With HSE06, we obtain for CsLaGeS4 [P21/m, No. 11] a theoretical band gap of 3.30 eV. When CsLaGeS4 (orthorhombic) is measured, the band gap is 3.6 eV (single crystal).
Calculations on HfZrN2 [P63/mmc, No. 194] with HSE06 yield a theoretical band gap of 0.00 eV.
With HSE06, we obtain for Sr2CoPtN [P4/mmm, No. 123] a theoretical band gap of 0.00 eV.
Calculations on Y2W2O9 [Pbcn] with HSE06 yield a theoretical band gap of 3.76 eV.
With HSE06, we obtain for RbFeCoAs2 [I-4m2, No. 119] a theoretical band gap of 0.17 eV.
Calculations on AuSnAsTe3 [P21/m, No. 11] with HSE06 yield a theoretical band gap of 0.60 eV.
With r2SCAN, we obtain for YCoZnGe2 [Pmma, No. 51] a theoretical band gap of 0.00 eV.
With HSE06, we obtain for Nb2Se3 [P3m1] a theoretical band gap of 0.00 eV. In the lab, Nb2Se3 (P21/m) shows a band gap of 0 eV (a metal, no gap).
Calculations on Tl2AlCr2S6 [C2/m, No. 12] with HSE06 yield a theoretical band gap of 0.00 eV.
Calculations on Sr2PtBr8 [C2/m] with HSE06 yield a theoretical band gap of 2.18 eV.
Calculations on Cr6Rh5Ir [Immm, No. 71] with r2SCAN yield a theoretical band gap of 0.00 eV.
Calculations on RbCdGeAs2 [P-1] with HSE06 yield a theoretical band gap of 1.35 eV.
With HSE06, we obtain for ZnVO3 [P-1] a theoretical band gap of 2.74 eV.
With HSE06, we obtain for PbCo(SeO3)2 [Pna21, No. 33] a theoretical band gap of 4.03 eV.
Calculations on YZrRh2 [P4/mmm, No. 123] with r2SCAN yield a theoretical band gap of 0.00 eV.
Calculations on Rb2TcI2Cl4 [I4/mmm, No. 139] with HSE06 yield a theoretical band gap of 2.56 eV.
With HSE06, we obtain for Sb8Se9 [R-3m] a theoretical band gap of 0.00 eV.
Calculations on HfZrCu2Si4 [P4mm] with r2SCAN yield a theoretical band gap of 0.00 eV.
Calculations on CuS2O6F2 [P-1, No. 2] with HSE06 yield a theoretical band gap of 4.16 eV.
With HSE06, we obtain for K3BAs2 [C2/c, No. 15] a theoretical band gap of 2.11 eV.
With HSE06, we obtain for C16H10ClNO2 [P-1, No. 2] a theoretical band gap of 3.35 eV.
With HSE06, we obtain for Rb3LiCd2H8 [P-3m1, No. 164] a theoretical band gap of 4.70 eV.
Calculations on Rh3PuO6 [Cmmm, No. 65] with HSE06 yield a theoretical band gap of 0.00 eV.
With r2SCAN, we obtain for CuAu5 [C2/m, No. 12] a theoretical band gap of 0.00 eV.